The reaction N-H* + MoO2Cl2 → N-MoO2Cl* + HCl at a full inhibitor layer of dichlorodimethylsilane (bound by SiMe2Cl2 + H* → SiC2H6Cl* + HCl; 2.6 per nm²) on amorphous Si3N4 with surface densities of 4.3 NH2 and 4.3 NH per nm² (A = 1.16 nm² per cell) was studied in rev-vdW-DF2//r2SCAN+rVV10 (remark: not checked against measurements; its edge-sharing tetrahedra may be unusually reactive; one patch of a glass that a learned potential made; the slab has a lower form), where its transition-state energy (relative to the separated reactants) equals 0.67 eV, its activation barrier (from the adsorbed state) equals 1.22 eV, its reaction energy (from the separated reactants to the adsorbed products) equals 0.26 eV and its reaction energy (from the separated reactants to the separated products) equals 0.43 eV.
Within LDA, rock salt ZnO with uncompensated vacancies on 6.25% of the O sites (stress-free, Zn48O45 cell) (remark: not checked against measurements; an electronic state is unsure) is found to have a lattice constant a of 4.203 Å.
Within rev-vdW-DF2//r2SCAN+rVV10, the reaction [C2H4S]H* + RuO4 → [C2H4S]ORuO2(OH)* at a full inhibitor layer of ethanethiol (bound by EtSH → C2H5S* + ½ H2; 6.1 per nm²) on bare Cu(111) (1.48 nm² cell) (remark: not checked against measurements; the adsorbed precursor is ionized, so this holds only at about one per cell) is found to have an activation barrier (from the adsorbed state) of 1.16 eV.
the reaction N2H4* → 2 NH2* on Ir(111) precovered with 1.2 (MeCp) per nm² (in-plane cell area 1.61 nm²) was studied in harmonic transition-state theory on RPBE//rev-vdW-DF2, where its log10 of the forward rate constant in s⁻¹ (200 °C) equals 7.9, its log10 of the forward rate constant in s⁻¹ (300 °C) equals 8.7, its log10 of the forward rate constant in s⁻¹ (400 °C) equals 9.2 and its log10 of the backward rate constant in s⁻¹ (300 °C, per site at unit coverages) equals 1.9.
one Cl atom replacing one O atom in amorphous In-Ga oxide (In:Ga atomic ratio 1:1) (O site, d(O–Ga) = 1.98, 2.04 Å and d(O–In) = 2.16, 2.54 Å in the pristine structure) was studied in HSE (remark: a learned potential made the glass; not checked against measurements; one site in one model), where its reaction energy of filling the O vacancy (negative if favourable) (from ½Cl2, charge 0 when empty and +1 when filled, Fermi level at the conduction band minimum) equals -2.35 eV and its reaction energy of filling the O vacancy (negative if favourable) (from ½Cl2, charge +2 when empty and +1 when filled, Fermi level at the conduction band minimum) equals -2.54 eV.
Within rev-vdW-DF2, a 2-atom Zn cluster on bare α-Al2O3(0001) (lowest form found, unreacted with the surface) (remark: the same calculation in r2SCAN+rVV10 missed its lab check; may include a change of the surface itself; a much lower form may have been missed; a cluster changed between flat and heaped in this method) is found to have a binding energy per atom against isolated adatoms (positive if bound) of 0.04 eV, an energy to detach one atom as an isolated adatom of 0.08 eV, an energy per atom relative to the bulk metal of 0.75 eV and a binding energy per atom against free atoms (positive if bound) of 0.35 eV.
Within transition-state theory on ωB97M-V//r2SCAN+rVV10 (no better than guessing on published processes), the initial uptake of SiH2I2 with no inhibitor on Si(100)-(2×1), with one H on each dimer atom versus amorphous Si3N4 with 4.3 NH2 and 4.3 NH per nm² (precursor pressure at the surface 10 Pa) (remark: r2SCAN+rVV10 missed its lab check on sticking probabilities; first steps on ideal surfaces, not a film's selectivity; one patch of a glass that a learned potential made; the limits are for a further step that takes 1 s or no time; the slab has a lower form; this approach missed its lab check on selectivity; uptake on H-terminated Si is rough) is found to have a lower limit of log10 of the uptake rate on H-terminated Si over that on Si3N4 (250 °C) of -15.1, a lower limit of log10 of the uptake rate on H-terminated Si over that on Si3N4 (400 °C) of -11.3, a lower limit of log10 of the uptake rate on H-terminated Si over that on Si3N4 (550 °C) of -8.8, a upper limit of log10 of the uptake rate on H-terminated Si over that on Si3N4 (250 °C) of -13.6, a upper limit of log10 of the uptake rate on H-terminated Si over that on Si3N4 (400 °C) of -10.1 and a upper limit of log10 of the uptake rate on H-terminated Si over that on Si3N4 (550 °C) of -7.8.
Within RPBE ΔSCF on r2SCAN+rVV10 geometries, an In atom (in C2H6In; bonded to 2 C, and to 3 Rh of the surface) of the adsorbed product of the step InMe3 → InMe2* + Me* on bare Rh(111) (coverage 1.01 per nm²) (remark: not checked against measurements; the product may have lower forms) is found to have a core-level In 3d5/2 binding-energy shift (relative to In bonded to 3 C in gaseous InMe3, after adding the adsorbate-free surface's work function) of -2.07 eV.
Within r2SCAN-D4/SMD//B3LYP-D4, the aqueous cleavage of the Ge-Ge bond of GeH2(OH)-GeH3 (a cluster model of germanium) by F⁻ (3 further explicit waters, etchant at 1 mol/L, associative path) (remark: this method missed its lab check; ωB97M-V's barriers for Ge and SiGe are far above those from measured etch rates) is found to have a Gibbs energy barrier at 25 °C (largest rise from the reactants or any minimum reached first) of 110.2 kJ/mol and a log10 of the Eyring rate per bond in s⁻¹ (25 °C, 1 mol/L of etchant) of -6.5.
Within transition-state theory on HSE06-D3(BJ)//r2SCAN+rVV10, the reaction Mo(CO)6 → Mo(CO)5* + CO (neutral ligand's displacement) on α-cristobalite SiO2(101) surface with a single-silanol density of 4.9 nm⁻² (A = 1.63 nm² per surface cell) (remark: not checked against measurements) is found to have a log10 of the rate of crossing the barrier in s⁻¹ (from the gas at 1 Torr, per free site, 100 °C) of -9.6, a log10 of the rate of crossing the barrier in s⁻¹ (from the gas at 1 Torr, per free site, 200 °C) of -7.4, a log10 of the rate of crossing the barrier in s⁻¹ (from the gas at 1 Torr, per free site, 300 °C) of -5.9, a log10 of the rate of crossing the barrier in s⁻¹ (from the gas at 1 Torr, per free site, 400 °C) of -4.8, a log10 of the rate constant of crossing the barrier in s⁻¹ (from the adsorbed state, 100 °C) of -5.1 and a log10 of the rate constant of crossing the barrier in s⁻¹ (from the adsorbed state, 200 °C) of -1.3.
Within LAK on r2SCAN geometries, a Zn atom (bonded to 4 O; 3.11 Å from the defect) at an O vacancy holding two H (charge 0; as two H on metals; the missing O was bonded to 3 Ga; nearest metals Ga at 1.9 Å, Ga at 2.0 Å, Ga at 2.4 Å, Ga at 3.3 Å and Ga at 3.4 Å) in amorphous Ga-Zn oxide (Ga:Zn = 2:1) (remark: such values missed their lab check; a learned potential made the glass) is found to have a quadrupole coupling C_Q of ⁶⁷Zn of 17.1 MHz.
a free-standing (111) slab of monoclinic (P21/c) Hf0.5Zr0.5O2 with 2 cation layers (Hf/Zr alternating plane by plane, after adsorption of 4 H2O per side per 49 Å² cell) was studied in r2SCAN+rVV10 (remark: not checked against measurements; sensitive to the arrangement of H), where its mean bond length of OH bound to 2 cations (at the face with the higher vacuum level) equals 2.15 Å, its mean Bader charge of OH bound to 2 cations (at the face with the higher vacuum level) equals -0.70 e, its mean bond length of H2O bound to 1 cation (at the face with the higher vacuum level) equals 2.42 Å and its mean Bader charge of H2O bound to 1 cation (at the face with the higher vacuum level) equals 0.01 e.
Ta on Mo's site in 2H-MoTe2 in P63/mmc was studied in DD-RSH-CAM (remark: this method missed its lab check), where its highest stable charge equals 0.00 e and its lowest stable charge equals -1 e.
a free pair of neutral zinc and arsenic atoms (ΔE = E_pair − ΣE_atom, lowest electronic state identified) was studied in scalar-relativistic CCSD(T) (remark: not checked against measurements), where its interaction energy (0.25 Å apart) equals 10100.9 eV, its interaction energy (0.6 Å apart) equals 869.1 eV, its interaction energy (0.7 Å apart) equals 508.1 eV, its interaction energy (0.8 Å apart) equals 297.0 eV, its interaction energy (0.9 Å apart) equals 170.9 eV and its interaction energy (1 Å apart) equals 102.2 eV.
Mn(Hf) substitutional point defect at the 180° domain wall with (010) wall plane in FE orthorhombic Pca2_1 Hf0.5Zr0.5O2 (X2^- mode changes sign across the DW, polar layers unshifted (locally Pbca), [001] layered cation ordering, q = 0, site (0, 0, 0) in the nonpolar reference cell, 1 defect/53 Å² of DW) was studied in r2SCAN on r2SCAN+rVV10 geometries (remark: not checked against measurements), where its binding energy to the wall (positive if they attract) equals -0.001 eV and its size of its energy difference between the two domains equals 0.001 eV.
R3m-phase InGaZnO4 doped on the In site at Ti/(Ti + In) = 25 at.% (3.1×10²¹ Ti atoms/cm³) (gallium and zinc occupying different crystal layers, neutral dopant superlattice, r2SCAN cell parameters of the undoped host, SOC excluded) was studied in TASK on r2SCAN geometries (remark: not checked against measurements; dopant states pin the Fermi level, so the carrier count is an estimate), where its Fermi level above the conduction band edge (undoped host with as many electrons in rigid bands) equals 0.400 eV and its density of states at the Fermi level (undoped host with as many electrons in rigid bands) equals 7.6e+20 per eV per cm³.
a free-standing (110) film of 8 cation layers cut from monoclinic (P21/c) ZrO2 (with 2 × (O replaced by 2 F) on each face per 39 Å² cell) was studied in LDA on r2SCAN+rVV10 geometries (remark: not checked against measurements), where its surface energy (mean of both faces, relative to the crystal and free HF and H2O at 0 K) equals -0.32 J/m2, its energy relative to the bulk monoclinic (P21/c) phase and free HF and H2O at 0 K equals -95.6 meV per cation, its energy change from the bare film (per O replaced by 2 F, taking up HF and giving off H2O, negative if favorable) equals -2.263 eV and its magnitude of the difference between its faces' vacuum levels equals 0.00 eV.
Within r²SCAN, an O atom (bonded to 1 Ga and 2 Zn; 2.53 Å from the defect) at interstitial H (charge -1; as H on metal; nearest metals Ga at 1.5 Å, Zn at 2.3 Å, Ga at 2.5 Å, Ga at 2.9 Å and Zn at 3.0 Å) in InGaZnO4 in the amorphous state (remark: such values missed their lab check; a learned potential made the glass; the structure isn't a minimum in HSE06; usually not the lowest form at this charge; the sign means little, as η is near 1) is found to have a quadrupole coupling C_Q of ¹⁷O of 4.52 MHz and a field-gradient asymmetry η of 0.95.
When Al3Os2 (I4/mmm) is measured, a = 3.106, c = 14.184 Å. Within r²SCAN, tetragonal Al3Os2 in I4/mmm, tetragonal is found to have a lattice constant a of 3.106 Å and a lattice constant c of 14.172 Å.
Within r2SCAN+rVV10, atomic F adsorbed on chlorinated monoclinic HfO2(-111), with 2.3 terminal Cl and 6.9 bridging Cl per nm² (0.76 adsorbates per nm²) is found to have a deformation energy of the surface of 2.68 eV, an interaction energy of the deformed adsorbate and surface of -5.93 eV, a nonlocal dispersion term of the adsorption energy of -0.12 eV, a zero-point energy change on adsorption of 0.07 eV and a highest harmonic wavenumber of the adsorbate of 443 cm-1.
AlMe2Cl on the (100) face of bare Ni (coverage 1.04 per nm², reacted: split into AlCH3 (on Ni), CH3 (on Ni) and Cl (on Ni), 1 Al-C and 1 Al-Cl bonds opened) was studied in rev-vdW-DF2 (remark: the same calculation in r2SCAN+rVV10 missed its lab check; counts from the monomer, though the vapour can be largely dimers; other products may be lower), where its reactive adsorption energy from the gas (negative if exothermic) equals -2.53 eV.
solid Al(C14H22N5)(Me)2 (C14H22N5 has SMILES Cc1cc(C)n(CC[N-]CCn2nc(C)cc2C)n1) (molecular crystal, space group P21/c, 4 formula units per primitive cell) was studied in rev-vdW-DF2, where its density equals 1.198 g/cm³ and its lattice constant along the unique axis equals 9.466 Å.
Within r2SCAN+rVV10, tetragonal (P42/nmc) HfO2 with Cd on 6.25% of the cation sites and compensating vacancies on 3.12% of the O sites (stress-free, one quasi-random Hf30Cd2O62 cell) (remark: the tetragonal cell is distorted, and is tetragonal only on average) is found to have a density of 10.275 g/cm³ and an effective polar phonon frequency of 263 cm-1.
MoCl5 adsorbed on a full inhibitor layer of acetylacetone (enol) (bound by Hacac + OH* → C5H7O2* + H2O; 2.8 per nm²) on Co native oxide surface model: wurtzite CoO(0001), 5.7 OH/nm², all bridging (A = 1.40 nm² per cell) was studied in rev-vdW-DF2//r2SCAN+rVV10 (remark: not checked against measurements; a surface atom is drawn up, over an unknown barrier; includes a rearrangement of the surface; its electronic state is in doubt; this method nearly closes the oxide's gap), where its molecular adsorption energy (negative if bound) equals -3.04 eV.
An O atom (bonded to 1 In, 1 Ga and 2 Zn; 2.55 Å from the defect) at an O vacancy holding one H (charge +1; as H on metal; the missing O was bonded to 3 In and 1 Ga; nearest metals Ga at 1.8 Å, In at 2.2 Å, In at 2.3 Å, In at 2.3 Å and In at 3.4 Å) in non-crystalline In–Ga–Zn oxide with [In]:[Ga]:[Zn] = 5:1:3 was studied in LAK on r2SCAN geometries (remark: such values missed their lab check; a learned potential made the glass), where its quadrupole coupling C_Q of ¹⁷O equals 2.58 MHz.
the gas-phase dissociative ionization e⁻ + TeH(NMe2) → TeH + NMe2⁺ + 2 e⁻ was studied in B2GP-PLYP-D3(BJ)//ωB97X-D3(BJ) (remark: not checked against measurements; a ground state's spin is unsure; the ion is taken intact, though it has a lower isomer), where its thermochemical threshold energy at 0 K equals 10.48 eV.
a free pair of neutral strontium and iridium atoms (lowest state identified, spin-unrestricted SCF) was studied in scalar-relativistic r2SCAN, where its expectation value of S² (1.4 Å apart) equals 0.76, its expectation value of S² (1.5 Å apart) equals 0.76, its expectation value of S² (1.6 Å apart) equals 0.76, its expectation value of S² (1.8 Å apart) equals 0.76, its expectation value of S² (2 Å apart) equals 0.76 and its expectation value of S² (2.2 Å apart) equals 0.77.
Within ωB97M-V/C-PCM//B3LYP-D4, SiF3–OSiH3 + H2O (aqueous Si–O cleavage assisted by H2SO4, SiO2 cluster model) (3 more waters included explicitly, 1 mol dm⁻³ etchant with its components already associated, proceeds associatively) (remark: this method missed its lab check; no saddle was found, so a constrained structure stands in for it) is found to have a Gibbs energy of the fourth transition state relative to the separated reactants (Si-O breaks, 25 °C) of 49.8 kJ/mol.
antiperovskite CInY3 (r2SCAN-relaxed structure) was studied in HSE (remark: its Fermi surface is small, so slight doping could change this greatly), where its product ρλ of resistivity and mean free path (constant mean free path) equals 253 ×10⁻¹⁶ Ω m².
the reaction MoCl(CO)5(g) → MoCl(CO)4(g) + CO(g) was studied in r2SCAN-D4//ωB97X-D3(BJ) (remark: not checked against measurements), where its bond dissociation energy at 0 K equals 1.19 eV.
polar orthorhombic (Pca21) HfO2 with Be on 3.12% of the cation sites and compensating vacancies on 1.56% of the O sites ((111) film at 0% biaxial strain, one quasi-random Hf31BeO63 cell, single domain, axis 1 the long one and 3 along the polarization as counted from fluorite) was studied in GGA-PBEsol (remark: not checked against measurements), where its piezoelectric constant e33 equals -1.68 C/m², its piezoelectric constant e31 equals -1.53 C/m², its piezoelectric constant e32 equals -1.48 C/m², its piezoelectric constant e15 equals -0.17 C/m² and its piezoelectric constant e24 equals 0.59 C/m².
Within r²SCAN, Cl-doped Rh(111)/bcc Ta(110) coincidence interface (areal solute density 1/0.75 nm⁻², commensurate 6:5 surface cells, θ = 19.5°, ε(Ta) = -0.4%, -2.4%) (remark: this method missed its lab check; an idealized interface, with no sites tried inside the Ta; the host has moments that may be an artifact; the conductor would break within itself first) is found to have a Rice-Wang change in the work of separation per solute atom (negative if embrittling) (solute on the Rh fracture surface) of -4.16 eV and a change in the work of separation per area (solute on the Rh fracture surface) of -0.89 J/m².